First-principles data

compound; space group; functional; result; experiment
Ta27Fe24Si; R-3m; r2SCAN meta-GGA; B_0 201 GPa; -
BaAl2Si2O8; P-3; r2SCAN meta-GGA; atomic volume 15 A^3/atom; BaAl2Si2O8 (P21/c): volume 14.31 Å³/atom (diffraction)
yttrium aluminum oxide YAlO3; Pbcm; r2SCAN meta-GGA; total (electronic + ionic) dielectric constant 26; YAlO3 (orthorhombic, Pnma): static permittivity 16 (at 1 MHz)
RuPt4 intermetallic; P4/nmm; r2SCAN meta-GGA; calculated bandgap 0.0 eV; -